Simulation summary

TiMoPd (#129) by vdW-DF3-opt2 → computed band gap 0.00 eV
Nb2AsP (Pc) by DFT-LDA (remark: doubtful: it includes the strain energy of another functional's geometry) → energy of formation -0.91 eV/atom
Hf6Ga2C (#123) by DFT (PBEsol) → density of states within about 0.2 eV of the Fermi level 0.751 states/eV per atom, shear modulus (Hill average) 71.70 GPa, Young's modulus (Hill average) 182.5 GPa, elastic constant C11 247.3 GPa, elastic constant C12 76.77 GPa, elastic constant C13 92.25 GPa
GeSi5 (#119) by GLLB-SC → computed smallest direct gap 1.039 eV
InB3Sb2As2 (R3m) by DFT-LDA → density of states within about 0.2 eV of the Fermi level 0.155 states/eV per atom
Ta2Ru (#139) by hybrid DFT (HSE06) → density of states within about 0.2 eV of the Fermi level 0.583 states/eV per atom, mean Fermi velocity 4.806 10⁵ m/s
ZrCoNiSi2 (#119), ε_[001] = -2%, uniaxial by DFT (PBEsol) → lowest optical phonon at the zone centre (negative if imaginary) 171.9 cm⁻¹
Pb3TeO4I2 (Amm2) by DFT (PBEsol) → energy of formation -1.12 eV/atom
magnesium hexafluorotitanate (MgTiF6) (#12) by mBEEF (remark: doubtful) → hole mass (harmonic mean over directions) 3.240 m_e
BaSnF6 (Fm-3m), -1.6% biaxial strain in the (001) plane by DFT (r2SCAN) → static permittivity 4.5
ordered NaAgBr1.5I0.5 (#5) by r2SCAN+D3(BJ)-ATM → mean electronic relative permittivity 3.068, long-wavelength refractive index (mean over directions) 1.752
PdP2 (C2/c) by hybrid DFT (HSE06) → computed band gap 1.01 eV; vs expt.: band gap = 0.65 eV
AgCuZnPbTe4 (#82) by hybrid DFT (HSE06) → density of states within about 0.2 eV of the Fermi level 0.137 states/eV per atom
Al3Ga2Sb2As3 (Cm), +0.5% biaxial strain in the (001) plane by hybrid DFT (HSE06) → lattice constant a 13.84 Å, lattice constant b 4.175 Å, lattice constant c 10.15 Å, density 4.501 g/cm³, mean distance to the nearest neighbour 2.504 Å, shortest distance from Ga to its first shell of neighbours 2.465 Å
InGa5BN7 (#160) by PET-OMAD-S (machine-learned potential) → volume 11.2 Å³/atom
LaAlSe2 (#11) by DFT (PBEsol) → transverse speed of sound in a polycrystal 2.635 km/s, elastic Debye temperature 304.0 K
LuWF6 (#225) by DFT (r2SCAN) → volume 18.1 Å³/atom
NbCoPb (#216), lattice fixed to that of NbIrPb by DFT (r2SCAN) → computed band gap 0.97 eV
La4O4TeS (Cmmm) by DFT (PBEsol) → energy of formation -3.07 eV/atom
K2Li2TiTe4 (C222) by RS-DDH+SOC → computed smallest direct gap 2.258 eV
ScPd4CuGa2 (#123) by r2SCAN+D3(BJ)-ATM → density of states within about 0.2 eV of the Fermi level 0.452 states/eV per atom
Ba3Pd3Zn3AlSi2 (#8) by MACE-MPA-0 (machine-learned potential) → bulk modulus 43 GPa
SrCdO2 (#166) by DFT-LDA → mean electron mass 0.27 m_e
Sr2CuO2Br (#166) by PET-MAD-S 1.6+D3(BJ) (machine-learned potential) → volume 22.0 Å³/atom; vs expt.: volume = 22.21 Å³/atom (diffraction)